{"compound": "InAl5Sb6", "space_group": "P3m1", "method": "RPBE", "energy of formation [eV per atom]": -0.2}
{"compound": "InAlPAs", "space_group": "Pmm2", "system": "-1.2% biaxial strain in the (001) plane", "method": "PBE0", "theoretical band gap [eV]": 2.3}
{"compound": "TiNiAl2", "space_group": "I4/mmm", "method": "DFT-PBEsol", "net moment [μB per atom]": 0.0}
{"compound": "KMnI3", "space_group": "P63/mmc", "method": "hybrid DFT (HSE06)", "theoretical smallest direct gap [eV]": 3.771, "largest spin moment on one atom [μB]": 4.508}
{"compound": "TaNb3As2Sb2", "space_group": "Pmm2", "method": "DFT-PBEsol", "remark": "without LO-TO splitting", "top optical phonon [cm⁻¹]": 257}
{"compound": "ordered MnSe0.5Te0.5", "space_group": "P3m1", "method": "DFT-PBEsol", "remark": "not the ground state; without LO-TO splitting", "top optical phonon [cm⁻¹]": 229}
{"compound": "KBe2BO3F2", "space_group": "R32", "method": "DFT-PBEsol", "volume [Å³ per atom]": 12, "lab value": "volume 11.78 Å³/atom (diffraction)"}
{"compound": "AuCdSn2", "space_group": "P-3m1", "system": "-1.5% biaxial strain in the (10-10) plane", "method": "DFT (r2SCAN)", "density of states within about 0.2 eV of the Fermi level [states/eV per atom]": 0.341}
{"compound": "Pd2Ni7Sn3", "space_group": "P3m1", "method": "DFT-PBEsol", "energy of formation [eV per atom]": -0.2}
{"compound": "diamond (C)", "system": "+4.5% uniaxial strain along [001]", "method": "DFT-PBEsol", "static permittivity": 6, "lab value": "unstrained C (cubic, Fd-3m): static permittivity 5.7"}
{"compound": "half-Heusler TiPtSn", "space_group": "F-43m", "system": "-1.5% biaxial strain in the (001) plane", "method": "GW (G₀W₀@PBE)", "theoretical band gap [eV]": 1.0}
{"compound": "Hf2ZrGeO8", "space_group": "Pmm2", "method": "DFT (r2SCAN)", "theoretical smallest direct gap [eV]": 1.555}